Simulation summary

| Crystal | Symmetry | Theory | Result | observed |
|---|---|---|---|---|
| VTlO$_2$F$_2$ | P2$_1$/m | r2SCAN | m$_h$* along b 0.69 m_0; effective hole mass along a direction tilted 10° from the normal to the b–c plane 3.3 m_0; hole band mass in a direction inclined at 10° to [001] 8.8 m_0 | - |
| C$_6$H$_2$O$_2$N$_2$Cl$_2$ | P$\bar{1}$ | r2SCAN+rVV10 | m$_h$* at 17° from [111] 4.1 m_0; m$_h$* at 13° from [10$\bar{1}$] 6.9 m_0; m$_h$* at 18° from [01$\bar{1}$] 18 m_0 | - |
| thallium gold vanadium chloride (TlAuVCl$_6$) | P1 | r2SCAN+U+rVV10 | m$_h$* at 10° from [011] 1.5 m_0; effective hole mass along a direction tilted 9° from the normal to the b–c plane 2.7 m_0; m$_h$* at 9° from [01$\bar{1}$] 11 m_0 | - |
| potassium titanium vanadium oxide (K$_3$TiV$_2$O$_8$) | C2/m | r2SCAN+U | a-axis hole effective mass 3.1 m_0; hole effective mass along c 11 m_0; m$_h$* along b 11 m_0 | - |
| Mn$_2$OCl$_2$ | Fddd | r2SCAN+U | hole effective mass along c 0.64 m_0; a-axis hole effective mass 1.1 m_0; m$_h$* along b 1.6 m_0 | - |
| C$_{10}$H$_6$O$_4$N$_4$ | Fmmm | r2SCAN+rVV10 | m$_h$* along b 1.3 m_0; a-axis hole effective mass 1.4 m_0; hole effective mass along c 45 m_0 | - |
| thenardite-type silver sulfate | - | r2SCAN | a-axis hole effective mass 1.7 m_0; hole effective mass along c 2.0 m_0; m$_h$* along b 3.1 m_0 | - |
| Gd$_2$VO$_8$As | I$\bar{4}$m2 | r2SCAN | in-plane (ab) hole effective mass 3.3 m_0; hole effective mass along c 7.7 m_0 | - |
| C$_{28}$H$_{22}$CuN$_4$O$_6$ | P$\bar{1}$ | r2SCAN+rVV10 | effective hole mass along a direction tilted 5° from the normal to the b–c plane 25 m_0 | - |
| C$_6$H$_6$Li$_2$O$_6$ | C2/m | r2SCAN+rVV10 | hole band mass in a direction inclined at 6° to [001] 6.1 m_0; m$_h$* along b 21 m_0; effective hole mass along a direction tilted 6° from the normal to the b–c plane 36 m_0 | - |
| potassium sodium nickel oxide (KNa$_2$NiO$_2$) | P2$_1$/c | r2SCAN | m$_h$* (10° from a) 8.1 m_0; hole effective mass at 10° from the normal to the ab plane 32 m_0 | - |
| Ca$_2$PF | Pmmn | r2SCAN | a-axis hole effective mass 0.17 m_0; m$_h$* along b 1.9 m_0 | - |
| copper zinc gallium telluride (CuZn$_2$GaTe$_4$) | I$\bar{4}$2m | r2SCAN+rVV10 | in-plane (ab) hole effective mass 0.48 m_0; hole effective mass along c 0.50 m_0 | - |
| C$_{12}$H$_{13}$ClN$_2$OS | P$\bar{1}$ | r2SCAN+rVV10 | m$_h$* (2° from a) 16 m_0 | - |
| TiP$_2$S$_8$ | P$\bar{4}$n2 | r2SCAN+rVV10 | hole effective mass along c 0.89 m_0 | - |
| yttrium pyrogermanate (Y$_2$Ge$_2$O$_7$) | P4$_3$2$_1$2 | r2SCAN | in-plane (ab) hole effective mass 25 m_0; hole effective mass along c 6.4 m_0 | - |
| Cm(CN$_2$)Cl | P2$_1$/m | r2SCAN | a-axis hole effective mass 0.99 m_0; m$_h$* along b 8.8 m_0; hole effective mass m$_h$* normal to the (001) plane 30 m_0 | - |
| cadmium diarsenide (CdAs$_2$) | P2$_1$/c | r2SCAN+rVV10 | hole effective mass along c 0.11 m_0; effective hole mass m$_h$ along the reciprocal axis a* 1.1 m_0; m$_h$* along b 5.4 m_0 | CdAs2 (I4122): hole mass = 0.094 m_e (along c, cyclotron resonance), hole mass = 0.346 m_e (in the basal plane, cyclotron resonance) |
| ReNClF5 | P21/m | r2SCAN+rVV10 | m$_h$* along b 3.5 m_0; m$_h$* at 12° from [101] 5.6 m_0; m$_h$* at 5° from [10$\bar{1}$] 11 m_0 | - |
| C$_9$H$_{12}$BrNO$_3$S | P$\bar{1}$ | r2SCAN+rVV10 | m$_h$* (6° from a) 2.0 m_0; hole band mass in a direction inclined at 7° to [001] 11 m_0 | - |
| FeCm$_4$OS$_6$ | P6$_3$mc | r2SCAN | in-plane (ab) hole effective mass 34 m_0; hole effective mass along c 5.6 m_0 | - |
| RbErZnS3 | Cmcm | r2SCAN+rVV10 | a-axis hole effective mass 0.33 m_0; hole effective mass along c 2.9 m_0; m$_h$* along b 4.6 m_0 | - |
| thallium strontium yttrium bromide (TlSr$_2$YBr$_8$) | P2/m | r2SCAN+rVV10 | m$_h$* along b 0.69 m_0; m$_h$* at 3° from [10$\bar{1}$] 0.70 m_0; m$_h$* at 6° from [101] 6.7 m_0 | - |
| LaSiO$_3$F | P$\bar{6}$2c | r2SCAN | in-plane (ab) hole effective mass 12 m_0; hole effective mass along c 1.0 m_0 | - |
| rubidium thallium lead fluoride (RbTlPb$_2$F$_6$) | Amm2 | r2SCAN | hole effective mass along c 0.93 m_0; m$_h$* along b 0.99 m_0; a-axis hole effective mass 1.4 m_0 | - |
| potassium sodium chromium oxide (KNa$_2$CrO$_4$) | I222 | r2SCAN+U | a-axis hole effective mass 6.0 m_0; hole effective mass along c 30 m_0 | - |
| sodium molybdenum oxide (Na$_4$MoO$_5$) | I4 | r2SCAN | in-plane (ab) hole effective mass 17 m_0; hole effective mass along c 20 m_0 | - |
| Fe$_2$Ca$_3$O$_5$Br$_2$ | I4/mmm | r2SCAN+U+rVV10 | in-plane (ab) hole effective mass 0.73 m_0 | - |
| potassium neodymium samarium selenide (K$_3$NdSm$_2$Se$_6$) | C2/m | r2SCAN+rVV10 | m$_h$* along b 0.53 m_0; a-axis hole effective mass 0.53 m_0; hole effective mass m$_h$* normal to the (001) plane 2.7 m_0 | - |
| C16H13N3S | P-1 | r2SCAN+rVV10 | m$_h$* along b 4.5 m_0; m$_h$* at 18° from [1$\bar{1}$1] 35 m_0 | - |
| yttrium gold selenide (YAuSe$_2$) | P$\bar{4}$2$_1$m | r2SCAN | in-plane (ab) hole effective mass 0.72 m_0; hole effective mass along c 0.58 m_0 | - |
| Th(NO$_3$)$_2$(OH)$_2$·2H$_2$O | C2/c | r2SCAN+rVV10 | hole effective mass at 21° from the normal to the ab plane 18 m_0; effective hole mass m$_h$ parallel to [10$\bar{1}$] 26 m_0; m$_h$* along b 32 m_0 | - |